Computed values

crystal & space group & theory & V/N [Å^3/atom] & lab value \\
\hline
SiPCl & Pnnm & r2SCAN+D4 & 23.0 & - \\
YZrGe$_2$ & Amm2 & PBE & 20.8 & - \\
O3-lithium chromium oxide & - & HSE06 & 8.7 & volume 8.76 Å³/atom (diffraction) \\
Sm$_2$Zr$_3$F$_{16}$ & P422 & r²SCAN & 12.9 & - \\
SrInON & P6$_3$mc & r²SCAN & 16.8 & - \\
SrOsCdH$_6$ & F-43m & r²SCAN & 10.6 & - \\
WTc & Pm-3m & r²SCAN & 15.1 & - \\
Zr$_5$C$_3$S & P6$_3$mc & r²SCAN & 15.6 & - \\